First-principles data

[DFT-r2SCAN] LuNi2Bi in Fm-3m: net spin moment = 0.00 μ_B/atom
[DFT-r2SCAN] NdMn6GaGe5 in Amm2, No. 38 (remark: 4f levels left out): calculated band gap = 0.00 eV
[DFT-r2SCAN] Hg3(AsO4)Br in P213, No. 198: calculated band gap = 2.34 eV
[DFT-HSE06] 1T-Sc2CCl2: calculated band gap = 1.67 eV
[DFT-r2SCAN] Ba6Zn5Ga5Si2 in P-6m2, No. 187: theoretical density = 5.13 g/cc, energy above the lowest-energy combination of other phases = 49 meV atom⁻¹, atomisation energy per atom = 2.81 eV per atom, density of states at the Fermi level = 0.65 per eV per atom
[DFT-r2SCAN] Cs2TiW3O12 in R-3m, No. 166: cell volume per atom = 15.1 Å3/atom
[DFT-HSE06] KNaWO4 in I-4, No. 82: E_form = -2.15 eV per atom
[r²SCAN+D4] WSe2 in P-6m2, No. 187: theoretical density = 8.34 g/cc, energy above the lowest-energy combination of other phases = 23 meV atom⁻¹ [measured: WSe2 (hexagonal, P63/mmc): density 9 g/cm³]
[r²SCAN+U] LiAlV4O6 in C2/m: theoretical density = 4.89 g/cc, energy above the lowest-energy combination of other phases = 43 meV atom⁻¹
[DFT-r2SCAN] Na2Ba2(O2)3 in I213, No. 199: theoretical density = 4.28 g/cc, energy above the lowest-energy combination of other phases = 175 meV atom⁻¹, atomisation energy per atom = 3.88 eV per atom
[DFT-r2SCAN] Be2H2O in I-4m2, No. 119: cell volume per atom = 8.0 Å3/atom
[DFT-r2SCAN] MnCoNiGe in F-43m: maximum local magnetic moment = 3.64 Bohr magnetons, magnetisation μ_0M = 1.44 T, magnitude of the spin polarization at the Fermi level = 36 %, ferromagnetic stabilization energy relative to the lowest competing magnetic order = 106 meV per magnetic atom [measured: MnCoNiGe (alloy, Fm-3m): saturation moment per atom 1.025 μB (5 K, magnetisation isotherm to 50 kOe)]
[DFT-HSE06] Hg2WO4 in C2/c: calculated minimum direct band gap = 2.94 eV
[HSEsol] CaAg4SnTe4 in P4mm, No. 99: E_form = -0.49 eV per atom
[HSE06, on the structure from HSEsol] I-Cu2WS4 in I-42m, No. 121: high-frequency dielectric constant (HSE06) = 5.28
[DFT-PBE] CsAlSbCl7 in Cc, No. 9: E_form = -1.48 eV per atom
[DFT-r2SCAN] MgNiP in I41md, No. 109: net spin moment = 0.00 μ_B/atom
[DFT-HSE06] chalcopyrite CuGaSe2 in I-42d, No. 122: calculated minimum direct band gap = 1.36 eV, theoretical density = 5.46 g/cc, energy above the lowest-energy combination of other phases = -92 meV atom⁻¹ [measured: band gap 1.68 eV (chalcopyrite, 300 K), density 5.56 g/cm³ (chalcopyrite)]
[r²SCAN+rVV10] Mn3PtN in P4/nmm, No. 129: E_form = -0.57 eV per atom
[r²SCAN+rVV10] Na2PO3 in P-31m, No. 162: net spin moment = 0.00 μ_B/atom
[DFT-PBE] MgGa2SiN4 in Pmn21, No. 31: modulus of rigidity = 103 GPa, Young's modulus E = 258 GPa
[DFT-r2SCAN] KPdH2 in P4/mmm, No. 123: cell volume per atom = 14.1 Å3/atom
[DFT-r2SCAN] Na3Mn4N4 in P4/mmm, No. 123: E_form = -0.34 eV per atom
[r²SCAN+rVV10] Tl3SbSe3 in R3m: cell volume per atom = 30.4 Å3/atom
[r²SCAN+rVV10] ordered MgSe0.5S0.5 in R-3m, No. 166: cell volume per atom = 18.9 Å3/atom
[DFT-r2SCAN] Ti5SnC3S in R3m, No. 160: E_form = -1.10 eV per atom
[DFT-HSE06] LiAgAs2S4 in P1, No. 1: calculated minimum direct band gap = 2.19 eV
[DFT-r2SCAN] Sr3Mn2Cu2As4 in Immm, No. 71: cell volume per atom = 22.4 Å3/atom
[PBE+U linear response, Monte Carlo] Cs2CoPdF6 in I4/mmm, No. 139, transition: Curie: T_C (linear response) = 334 K
[r²SCAN+rVV10] BaBeSi in P63/mmc, No. 194: bulk modulus K = 51 GPa
[HSE06, on r²SCAN+rVV10's cells] Cs2Rb2BeP2 in R-3m, No. 166: HSE06 bandgap deformation potential dE_g/dlnV = -3.48 eV, pressure derivative of the HSE06 energy gap = 206.3 meV per GPa
[DFT-r2SCAN] CoMnSi2N4 in I-4, No. 82: calculated minimum direct band gap = 1.15 eV